Computed values

compound; symmetry; system; method; remark; result; experiment
Al1 B3 Ga2 N6 (010) surface; Cm, No. 8; 12.9 Å film; DFT-LDA; doubtful: the cells may differ in a second way, such as a distortion that only some of them made, so their differences needn't come from the stated change; valence band maximum below the vacuum level 5.10 eV; -
ordered LiTa₀.₅Nb₀.₅O₃; R3, No. 146; substitutional Hf impurity at the Ta site, 1 in 4; DFT-LDA; -; "total spin magnetic moment of the cell 0.999 μB; maximum local spin moment 0.090 μB"; -
Ga5P4Sb; Imm2; (100) surface, 6.0 Å film; DFT (PBE); -; calculated min. direct gap 0.636 eV; -
Sb6SSe4Te4; -; sheet; DFT (PBEsol); -; "unit-cell edge length a 7.089 Å; unit-cell parameter b 12.28 Å; geometric thickness (center to center of the outermost atoms) 7.053 Å"; -
Cd2 Mg1 O6 Zn3; C2, No. 5; -; HSE06 hybrid DFT; -; calculated electronic band gap 2.05 eV; -
spinel Y₂CdSe₄; -; -; DFT (PBEsol); -; "mass per unit volume 5.155 g/cc; ⟨dNN⟩ 2.692 Å; unit-cell edge length a 11.60 Å; average distance from Cd to its 4 nearest neighbors 2.637 Å"; a = 11.66 Å (experimental value from ICSD)
B1 strontium oxide; -; neutral vacant O site, 32-atom cell, O-rich; MACE-MPA-0+D3(BJ) (machine-learned potential); -; energy of formation 6.34 eV; -
ordered Sn₀.₅Ge₀.₅; P6₃mc, No. 186; -; r2SCAN meta-GGA; -; density of states within about 0.4 eV of the Fermi energy 0.045 states/eV per atom; -
Cd2P3I; C2/c; -; DFT (PBE); doubtful: differences from other cells or methods may come from unequal k-meshes, smearings or other settings; orientationally averaged electronic relative permittivity εr,∞ 10.60; -
N6 Nb1 Ta5; Pmm2, No. 25; substitutional O impurity at the N site (site 3 of 4), 1 in 12; r2SCAN+rVV10; doubtful: it includes the strain energy of another functional's geometry; ΔE_sub -0.54 eV; -
SnS; Pnma; (110) surface, 7.5 Å film; DFT (PBEsol); -; surface energy per unit area 0.36 J m⁻²; -
Fe6 Ge1 Si2 Sn3; P6̄m2, No. 187; -; DFT (PBE); -; "density of states within about 0.4 eV of the Fermi energy 0.869 states/eV per atom; spin polarisation of the electronic states near the Fermi level -50.04 %; maximum local spin moment 1.401 μB"; -